HSE06 predicts that CuAgCdSiSe2Te2 [C2] has a ΔHf of -0.4 eV per atom.

MEAM (force field) predicts that MnFe2 [Fmmm] (+0.8% biaxial strain in the (001) plane) has a V/N of 12 Å³ per atom.

r²SCAN gives Ga5N2PAs2 [R3m] a cell parameter a of 3.662 Å, a c-axis length of 45.13 Å, a density of 5.298 g cm⁻³, an average nearest-neighbor distance of 2.160 Å, a minimum first-shell distance around P of 2.298 Å and a longest P bond length in the first coordination shell of 2.319 Å.

rev-vdW-DF2 predicts that Ga5Al3Se5S3 [P3m1, trigonal] (pressurized to 1.5 GPa) has a hole effective mass (harmonic mean over directions) of 0.368 mₑ.

WC gives RuMn [P4/mmm, tetragonal] an electronic density of states near the Fermi level (within about 0.4 eV) of 1.137 states/eV per atom and a maximum site-projected spin moment of 1.583 μB.

PBEsol gives Ag7Cu3 [C2/m] (at 4 GPa) an electronic density of states near the Fermi level (within about 0.2 eV) of 0.258 states/eV per atom.

MACE-MPA-0+D3(BJ) (machine-learned potential) predicts that As6S2Te7 [C2/m] has a V/N of 26 Å³ per atom.

LDA predicts that HfNbCGe [P-3m1, trigonal] has an electronic density of states near the Fermi level (within about 0.2 eV) of 0.381 states/eV per atom.

PBEsol predicts that Gd3Si2 [P4/mbm, tetragonal] (remark: without LO-TO splitting) has a top zone-centre optical mode of 354 1/cm.

AM05 gives MgWCo4Ga2 [P4/mmm, tetragonal] an electronic density of states near the Fermi level (within about 0.2 eV) of 0.588 states/eV per atom, a spin polarisation of the electronic states near the Fermi level of 51.71 % and a maximum site-projected spin moment of 0.538 μB.

r2SCAN+D3(BJ) predicts that C6N6O3 [P21, monoclinic] has an electron effective mass m* of 2.61 mₑ.

HSE12 gives Ti3MoCo2Si2Ge [Ima2, orthorhombic] an electronic density of states near the Fermi level (within about 0.4 eV) of 0.300 states/eV per atom.

r²SCAN predicts that PbHfS3 [R-3c, rhombohedral] has an E − E(Pm-3m) of -153.9 meV/atom.

PET-OMat-S (machine-learned potential) gives Ca2PtNi3P4 [P-4m2, tetragonal] a ΔHf of -0.8 eV per atom.

WC predicts that SnB2O3F2 [P31m, trigonal] has a V/N of 10 Å³ per atom.

r²SCAN predicts that PtIn2GeO6 [R3] (+2.4% uniaxial strain along [0001]) has a V/N of 12 Å³ per atom.

r2SCANh gives Sr2P2O5 [Immm, orthorhombic] a calculated Eg^dir of 1.365 eV.

PET-MAD-S 1.6 (machine-learned potential) gives Nb2MoSiGe5 [C2, monoclinic] a ΔHf of -0.3 eV per atom.

PET-OMAD-S (machine-learned potential) gives Mg2Sc2Pt3 [R-3m, rhombohedral] (-3% equibiaxial strain in (0001)) an energy relative to the unstrained structure of 21.34 meV/atom and a ⟨σ∥⟩ (tension positive) of -6.264 GPa.

BEEF-vdW predicts that Sc4GaC2Bi [P-6m2] has a ΔHf of -0.6 eV per atom.

Hartree-Fock predicts that Na4Y2ScInS8 [C2/m, monoclinic] has a strong-absorption onset (α = 10 μm⁻¹) of 9.710 eV, a reflectance at 589 nm of 8.222 %, a n at 589 nm of 1.804, an Im(ñ) at 589 nm of 0.000, a n at 193 nm of 1.966 and an Im(ñ) at 193 nm of 0.000.

HSE06 predicts that La3YLu2O9 [P3m1, trigonal] (+1.5% strain along [0001], no Poisson relaxation) has an average nearest-neighbor distance of 2.329 Å, a minimum first-shell distance around Lu of 2.191 Å and a longest Lu bond length in the first coordination shell of 2.232 Å.

Measurements on unstrained Ba3SrNb2O9 (P63/mmc) find a = 6.064, c = 15.38 Å (diffraction). r²SCAN predicts that Ba3SrNb2O9 [P63/mmc, hexagonal] (+3% equibiaxial strain in (0001)) has a cell parameter a of 6.202 Å, a c-axis length of 15.46 Å, a density of 5.348 g cm⁻³, an average nearest-neighbor distance of 2.173 Å, a minimum first-shell distance around Nb of 1.883 Å and a longest Nb bond length in the first coordination shell of 1.883 Å.

LDA predicts that rocksalt InAs has an electronic density of states near the Fermi level (within about 0.2 eV) of 0.548 states/eV per atom and a mean Fermi velocity ⟨vF⟩ of 8.871 10⁵ m/s.

r2SCAN+rVV10 gives C10H4O2Se4 [P-1] a V/N of 14 Å³ per atom.

PBEsol+D3(BJ) predicts that NaH [P63mc, hexagonal] (using the AgH cell parameters) has a calculated Eg^dir of 4.529 eV.

When Bi2S3 (Pnma) is measured, the band gap is 1.3 eV (direct). HSE06 gives Bi2S3 [R-3c, rhombohedral] a calculated VBM–CBM gap of 1.8 eV.

PBEsol gives ordered Ga0.25Al0.75As [R3m, rhombohedral] (-3% equibiaxial strain in (0001)) a relative change in the (0001) interplanar spacing of 1.646 %.

HSE06 predicts that Mg2HgS2Te [Cmc21, orthorhombic] has a ΔHf of -1.0 eV per atom.

r2SCANh gives Sr2NF [Fd-3m, cubic] a calculated Eg^dir of 2.378 eV.

CAM-B3LYP gives PbAl2ZrO6 [Amm2, orthorhombic] a calculated Eg^dir of 7.781 eV and a median optical transition energy E_med of 12.42 eV.

PBEsol gives La2Cu2O5 [Pbam, orthorhombic] an electronic density of states near the Fermi level (within about 0.4 eV) of 0.246 states/eV per atom.